First-principles data

Compound; Space group; System; measured; Method; Remark; Result
NiSiGe; F-43m; on the lattice of NiAlGe; -; optPBE-vdW; -; net magnetic moment 0.00 μB/atom
Zn2GeSiSbP3; P1; -; -; HSE06; -; theoretical band gap 1.48 eV
rhombohedral As4 B4 In1 N1; #160; biaxial ε_∥ = +2.4%, (10-10) plane; -; PBE0; -; theoretical band gap 1.29 eV
hexagonal C2 Ga1 Sn1 V4; #187; -; -; PBEsol; -; lowest optical phonon at the zone centre (negative if imaginary) 85.01 cm⁻¹
hexagonal As1 C2 Se1 Ti4; #187; -; -; PET-MAD-S 1.6 (machine-learned potential); -; "shear modulus (Hill average) 121.5 GPa; Young's modulus (Hill average) 286.0 GPa; elastic constant C11 279.3 GPa; elastic constant C12 72.64 GPa; elastic constant C13 76.66 GPa; elastic constant C33 321.5 GPa"
TlMgScI2Br4; C2; -; -; DD-r2SCANH; -; theoretical smallest direct gap 5.014 eV
L21 TiCo2Al; -; biaxial ε_∥ = +2.4%, (001) plane; -; r2SCAN; -; volume 12.5 Å³/atom
tetragonal Ga1 Ni2 Pd1; #123; +1.6% biaxial strain parallel to (110), zero out-of-plane strain; -; AM05; -; "density of states within about 0.2 eV of the Fermi level 0.969 states/eV per atom; mean Fermi velocity 2.442 10⁵ m/s; spin polarisation near the Fermi level -44.26 %; largest spin moment on one atom 0.344 μB; energy relative to the unstrained cell 7.766 meV/atom; mean in-plane stress, positive in tension 6.623 GPa"
trigonal C1 Si5; #156; -; -; GFN1-xTB (tight binding); -; volume 18.3 Å³/atom
monoclinic Ag2 Ge1 Mg2 Si3 Sr2; #5; -; -; PET-MAD-S 1.6 (machine-learned potential); -; "shear modulus (Hill average) 43.07 GPa; Young's modulus (Hill average) 104.3 GPa; Poisson's ratio (Hill average) 0.211; longitudinal speed of sound in a polycrystal 5.039 km/s; transverse speed of sound in a polycrystal 3.048 km/s; elastic Debye temperature 361.5 K"
orthorhombic La1 Mg2 Pd2; #69; -; -; optB88-vdW; -; volume 21.6 Å³/atom
orthorhombic Ca1 O3 Ta1; #74; -; -; HSE06; -; density of states within about 0.4 eV of the Fermi level 0.258 states/eV per atom
orthorhombic Pt2 Ta1; #63; +1.5% strain applied along the [100] axis; -; HSE06; without LO-TO splitting; highest zone-center phonon frequency 179 cm-1
rhombohedral Hf3 S2 Se1 Te3; #146; -; -; r2SCAN+rVV10; -; lowest optical phonon at the zone centre (negative if imaginary) 62.83 cm⁻¹
C40 VSi2; #180; -; -; optB88-vdW; -; density of states within about 0.4 eV of the Fermi level 0.469 states/eV per atom
tetragonal Hf2 O7 Pb3; #139; lattice fixed to that of Ba3Hf2O7; -; HSE06; without LO-TO splitting; highest zone-center phonon frequency 629 cm-1
Al4GaSb4As; Imm2; -; -; PET-MAD-S 1.6 (machine-learned potential); -; volume 28.0 Å³/atom
monoclinic Li1 O3 V1; #8; -; -; r2SCAN; -; volume 15.2 Å³/atom
monoclinic F1 Hg1 O2 Sb1; #11; lattice fixed to that of CdSbO2F; -; rVV10; -; theoretical smallest direct gap 1.088 eV
orthorhombic Pb1 Se2 Te2 Zn3; #38; -; -; vdW-DF3-opt1; -; theoretical band gap 0.70 eV
orthorhombic Ge1 Pb1; #44; -; -; SevenNet-l3i5 (machine-learned potential); without LO-TO splitting; highest zone-center phonon frequency 213 cm-1
Na2Al2SSe3; C2; -; -; PBEsol; without LO-TO splitting; highest zone-center phonon frequency 425 cm-1
TiCr2Mn; F-43m; -; -; r2SCAN; -; volume 12.0 Å³/atom
rhombohedral Pb2 S3 Se2 Zn3; #160; -; -; vdW-DF3-opt2; -; theoretical band gap 0.47 eV
trigonal Nb1 Pt1 S6 Sn1; #156; -; -; optB88-vdW; -; density of states within about 0.2 eV of the Fermi level 0.286 states/eV per atom
Sr2AuZn; Amm2; -; -; PET-MAD-S 1.6 (machine-learned potential); -; "shear modulus (Hill average) 16.42 GPa; Young's modulus (Hill average) 42.35 GPa; Poisson's ratio (Hill average) 0.290; longitudinal speed of sound in a polycrystal 3.032 km/s; transverse speed of sound in a polycrystal 1.649 km/s; elastic Debye temperature 176.1 K"
triclinic As2 Cl2 Se1 Te1; #2; -; -; optB88-vdW; -; theoretical band gap 0.93 eV
orthorhombic Cd1 Mg1 O4 Zn2; #25; -; -; r2SCAN; -; volume 12.8 Å³/atom
2H-ZnS; -; applied [0001]–[11-20] shear of +4.5%; unstrained ZnS (2H, P63mc): band gap = 3.91 eV (2 K, gap at Gamma); HSE06; -; theoretical band gap 3.23 eV
cubic Co2 Ga1 Hf1; #225; -2% strain applied along the [111] axis; unstrained Co2 Ga1 Hf1 (Fm-3m): saturation moment per atom = 0.15 μB; AM05; -; net magnetic moment 0.23 μB/atom
rhombohedral Mg3 O8 Sb2; #166; -; -; r2SCAN; without LO-TO splitting; highest zone-center phonon frequency 768 cm-1
tetragonal Cd2 In1 Li1 Se4; #121; -; -; PBEsol; -; volume 27.0 Å³/atom